Computed values

When Al2InGa3N3As3 (space group No. 157) is calculated with MACE-MPA-0 (machine-learned potential) (remark: without LO-TO splitting), the maximum zone-center phonon frequency (no LO-TO splitting) is 476 1/cm.
As measured, unstrained Mn3SnN (perovskite, Pm-3m) has a saturation moment per atom of 0.396 μB (ferromagnetic, per Mn atom). We ran optB88-vdW on Mn3SnN (space group No. 166) (+2.4% biaxial strain in the (0001) plane, other dimensions held) and found that its magnetic moment is 0.00 μB/atom.
We ran PET-OMAD-S (machine-learned potential) on Ni2InBi (space group No. 31) (+4.5% biaxial strain in the (010) plane, other dimensions held) and found that its elastic strain energy is 44.08 meV per atom and its average in-plane stress (tensile positive) is 8.234 GPa.
We ran r²SCAN on ordered Cd0.5Hg0.5Se0.5Te0.5 (space group No. 25) (+5.4% shear strain between [001] and [010]) and found that its elastic strain energy is 5.712 meV per atom and its shear stress is 1.059 GPa.
In experiments on Ru2Sn3 (P-4c2), the volume is 18.88 Å³/atom (diffraction). When Ru2Sn3 (space group P-4c2) is calculated with PBE, the mean atomic volume is 19.9 Å3/atom.
When Sr2HfMnO6 (space group No. 123) (+1.5% uniaxial strain along [100]) is calculated with PBE (remark: not the ground state), the magnetic moment is 0.30 μB/atom.
When AgAlSSe (space group R3m) (+3% biaxial strain in the (0001) plane) is calculated with r2SCAN+D3(BJ), the softest optical mode frequency at q = 0 (negative if unstable) is 45.70 1/cm.
When KSrCO3F (space group No. 187) (+2% biaxial strain in the (11-20) plane) is calculated with PBE, the elastic strain energy is 2.827 meV per atom and the average in-plane stress (tensile positive) is 1.548 GPa.
When AuGaNI (space group No. 160) is calculated with r2SCAN+D3(BJ), the mean atomic volume is 21.1 Å3/atom.
We ran vdW-DF-cx on MgSnN2 (magnesium tin nitride) (space group No. 122) (remark: without LO-TO splitting) and found that its maximum zone-center phonon frequency (no LO-TO splitting) is 617 1/cm.
We ran SevenNet-0 (machine-learned potential) on KBa4Bi3O (space group No. 140) and found that its K0 is 23 GPa.
When MoVS4 (space group No. 187) (+1% biaxial strain in the (0001) plane) is calculated with rev-vdW-DF2, the average DOS within approximately ±0.2 eV of the Fermi level is 0.323 states/eV per atom, the spin polarisation of the electronic states near the Fermi level is -40.94 % and the largest local magnetic moment (spin contribution) is 0.705 Bohr magnetons.
We ran PBE on GeSiC2 (space group P3m1) (remark: doubtful: it includes the strain energy of another functional's geometry) and found that its formation enthalpy is 0.09 eV atom⁻¹.
We ran PBE on MnPb (space group No. 198) and found that its average DOS within approximately ±0.2 eV of the Fermi level is 0.918 states/eV per atom, its spin polarisation of the electronic states near the Fermi level is -45.57 % and its largest local magnetic moment (spin contribution) is 3.300 Bohr magnetons.
When ordered Ga0.75Al0.25As (space group No. 156) is calculated with PBEsol, the ρ is 4.888 g/cm^3, the nearest-neighbor distance averaged over all atoms is 2.451 Å, the length of lattice vector a is 3.996 Å, the lattice parameter c is 26.33 Å and the average distance from the As site to its 4 nearest neighbors is 2.454 Å.
We ran r²SCAN on K2AgF4 (potassium tetrafluoroargentate(II)) (space group No. 139) and found that its average DOS within approximately ±0.2 eV of the Fermi level is 0.361 states/eV per atom.